First-principles data

crystal & symmetry & functional & remark & result & experiment \\
\hline
GaFe$_8$ & I4/mmm, tetragonal & r²SCAN & - & site magnetic moment (max.) 2.78 μ_B; μ_0M_s 2.26 T; absolute spin polarisation at the Fermi level 40 %; lowest energy among non-FM spin configurations, referenced to FM 218 meV per magnetic atom & - \\
RuZrBiO$_6$ & P312, trigonal & r²SCAN & - & site magnetic moment (max.) 1.55 μ_B; μ_0M_s 0.00 T; lowest energy among non-FM spin configurations, referenced to FM -37 meV per magnetic atom & - \\
CrF$_3$ & R-3c, rhombohedral & r²SCAN & - & site magnetic moment (max.) 2.38 μ_B; μ_0M_s 0.00 T; lowest energy among non-FM spin configurations, referenced to FM -13 meV per magnetic atom & ordered moment = 3 μB (for Cr, 4.2 K) \\
V$_2$Al$_4$O$_9$ & P-3c1, trigonal & r²SCAN+rVV10 & - & site magnetic moment (max.) 1.51 μ_B; μ_0M_s 0.17 T; lowest energy among non-FM spin configurations, referenced to FM -3 meV per magnetic atom & - \\
Al$_8$Fe$_4$Nb & I4/mmm, tetragonal & r²SCAN & - & site magnetic moment (max.) 1.90 μ_B; μ_0M_s 0.44 T; absolute spin polarisation at the Fermi level 5 %; lowest energy among non-FM spin configurations, referenced to FM 20 meV per magnetic atom & - \\
CrCuF$_6$ & R-3, rhombohedral & r²SCAN & - & site magnetic moment (max.) 2.04 μ_B; μ_0M_s 0.13 T; lowest energy among non-FM spin configurations, referenced to FM -89 meV per magnetic atom & - \\
GdBaO$_2$ & R-3m, rhombohedral & r²SCAN & - & site magnetic moment (max.) 6.89 μ_B; μ_0M_s 0.00 T; absolute spin polarisation at the Fermi level 0.00 %; lowest energy among non-FM spin configurations, referenced to FM -8 meV per magnetic atom & - \\
Cu$_3$Se$_2$O$_6$F$_2$ & C2/m, monoclinic & r²SCAN+U+rVV10 & - & site magnetic moment (max.) 0.74 μ_B; μ_0M_s 0.00 T; lowest energy among non-FM spin configurations, referenced to FM -40 meV per magnetic atom & - \\
Pt$_5$Cr & Cmmm, orthorhombic & r²SCAN & - & site magnetic moment (max.) 3.00 μ_B; μ_0M_s 0.00 T; absolute spin polarisation at the Fermi level 0.00 %; lowest energy among non-FM spin configurations, referenced to FM -26 meV per magnetic atom & - \\
CaMnO3 & Pnma & r²SCAN+U & - & site magnetic moment (max.) 2.53 μ_B; μ_0M_s 0.00 T; lowest energy among non-FM spin configurations, referenced to FM -20 meV per magnetic atom & ordered moment = 2.6 μB (for Mn) \\
Mn$_{20}$W$_3$C$_6$ & R-3m, rhombohedral & r²SCAN & the magnetic order is undecided & site magnetic moment (max.) 2.94 μ_B; μ_0M_s 0.00 T; absolute spin polarisation at the Fermi level 0.00 %; lowest energy among non-FM spin configurations, referenced to FM -36 meV per magnetic atom & - \\
VTe$_2$ & P-3m1, trigonal & r²SCAN+rVV10 & - & site magnetic moment (max.) 1.57 μ_B; μ_0M_s 0.00 T; absolute spin polarisation at the Fermi level 0.00 %; lowest energy among non-FM spin configurations, referenced to FM -6 meV per magnetic atom & - \\
WMgF$_6$ & R-3, rhombohedral & r²SCAN & the magnetic order is undecided & site magnetic moment (max.) 0.94 μ_B; μ_0M_s 0.22 T & - \\
Pb$_2$La$_4$O & I4/mmm, tetragonal & r²SCAN & - & site magnetic moment (max.) 0.19 μ_B; μ_0M_s 0.09 T; absolute spin polarisation at the Fermi level 50 % & - \\
orthorhombic Mo$_9$Se$_{11}$ & - & r²SCAN & the magnetic order is undecided & site magnetic moment (max.) 0.17 μ_B; μ_0M_s 0.00 T; absolute spin polarisation at the Fermi level 0.00 %; lowest energy among non-FM spin configurations, referenced to FM 0.0 meV per magnetic atom & - \\
VGa$_2$O$_4$ & Imma, orthorhombic & r²SCAN+U & - & site magnetic moment (max.) 2.15 μ_B; μ_0M_s 0.00 T; absolute spin polarisation at the Fermi level 0.00 %; lowest energy among non-FM spin configurations, referenced to FM -119 meV per magnetic atom & - \\